In the lab, TiCdO3 (orthorhombic, Pnma) shows a density of 6.5 g/cm³ (298 K). According to r²SCAN, TiCdO3 (Pmc21) has a density of 6.28 g/cm³, an energy above competing phases of 26 meV/atom and a cohesive energy of 5.38 eV/atom.
At the r2SCAN+U level, Y2MgMnO6 (P21/c) (remark: the magnetic order is undecided) shows a net moment of 0.30 μB per atom.
At the r2SCAN+rVV10 level, CsBaAs2P5 (P21/m) shows a volume of 31.4 Å³ per atom.
According to r2SCAN+rVV10, PbBiO2I (Cmcm) has a density of 8.59 g/cm³, an energy above competing phases of -64 meV/atom and a cohesive energy of 3.83 eV/atom.
According to r2SCAN+rVV10, RuOF2 (C2/m) has a volume of 11.7 Å³ per atom.
At the r2SCAN+rVV10 level, SnTl2Te2 (R-3m) shows an energy of formation of -0.30 eV per atom.
According to GGA-PBE, MgSi4B2 (Cmcm) has a density of 2.61 g/cm³, an energy above competing phases of 138 meV/atom, a cohesive energy of 4.54 eV/atom and a states at Fermi level of 0.10 per eV per atom.
At the GGA-PBE level, Al2MgLa2Ca (Cmmm) shows a density of 3.89 g/cm³, an energy above competing phases of 68 meV/atom, a cohesive energy of 3.36 eV/atom and a states at Fermi level of 1.07 per eV per atom.
According to r²SCAN, BeLiGe (P-6m2) has a volume of 13.4 Å³ per atom.
According to GGA-PBE, MoCa2N3 (C2/m) has a volume of 16.8 Å³ per atom.
Experiment gives BiKP2S6 (P21) a band gap of 2.3 eV (powder, 295 K, UV-vis diffuse reflectance). According to HSE06, BiKP2S6 (Pc) has a theoretical least direct gap of 2.19 eV.
At the HSE06 level, Li7Fe6O13 (P1) shows a theoretical band gap of 1.45 eV.
At the r2SCAN+rVV10 level, W2Ti3O11Cl2 (P1) shows an energy of formation of -2.61 eV per atom.
According to anisotropic Eliashberg theory in r2SCAN, LiNi2Si (Fm-3m) has a superconducting temperature by anisotropic Eliashberg theory in r2SCAN of 0.0 K.
At the GGA-PBE level, CdCsP (P4/nmm) shows a volume of 31.3 Å³ per atom.
As measured, AlLuO3 (Pnma) has a density of 8.4 g/cm³ (298 K, Ce-activated). At the r2SCAN+D3 level, AlLuO3 perovskite shows a density of 8.45 g/cm³ and an energy above competing phases of -6 meV/atom.
At the GGA-PBE level, Mn8Rb2Se9 (C2/m) shows a volume of 30.6 Å³ per atom.
Experiment gives EuSe2 (I4/mcm) a saturation moment per atom of 2.333 μB (tetragonal, single crystal, in a saturating field, 2 K, isothermal magnetisation). At the GGA-PBE level, EuSe2 (I4/mcm) shows a net moment of 2.32 μB per atom.
At the r²SCAN level, ZnSrSb2 (I4/mmm) shows a net moment of 0.00 μB per atom.
According to r2SCAN+D4, Ag2PSe3 (R-3) has an energy of formation of -0.12 eV per atom.
According to GGA-PBE, chalcopyrite AlGaP2 has an energy of formation of -0.53 eV per atom.
According to GGA-PBE, Ag2Cs3O4 (Cmcm) (compare: mixture) has a volume in PBE of 23.97 Å³ per atom, a formation energy in PBE of -0.775 eV per atom and a largest moment on an atom in PBE of 0.31 μB.
According to GGA-PBE, NiCuBa2O4 (I-42m) has a net moment of 0.07 μB per atom.
At the GGA-PBEsol level, NaLi(N3)2 (C2/m) (compare: mixture) shows a band gap in PBEsol of 3.85 eV.
At the HSE06+D3 level, NO2Br (Pnma) shows a theoretical band gap of 4.09 eV.
At the HSE06 level, TlF3 (R-3c) shows a theoretical band gap of 3.57 eV.
According to r²SCAN, Bi2Na3O2F5 (I4/mmm) has a density of 5.93 g/cm³, an energy above competing phases of 59 meV/atom and a cohesive energy of 3.88 eV/atom.
According to r2SCAN+rVV10, La8C11N22I2 (C2/m) has a density of 4.15 g/cm³, an energy above competing phases of 13 meV/atom and a cohesive energy of 6.27 eV/atom.
At the r²SCAN level, CoMn2Ge2 (Pnma) shows a largest atomic moment of 3.42 μB, a magnetisation of 1.26 T, a size of the spin polarisation at Fermi level of 27 % and a lead of parallel spins over the best other order of 53 meV per magnetic atom.
At the r²SCAN level, WTaNaO6 (R3) shows an energy of formation of -2.57 eV per atom.
According to r2SCAN+rVV10, CrMnCs2S4 (C2) has a density of 3.50 g/cm³, an energy above competing phases of 37 meV/atom and a cohesive energy of 3.84 eV/atom.
According to r²SCAN, CsNiC2N2 (C2/m) (remark: the magnetic order is undecided) has a largest atomic moment of 0.88 μB, a magnetisation of 0.09 T and a lead of parallel spins over the best other order of 0.0 meV per magnetic atom.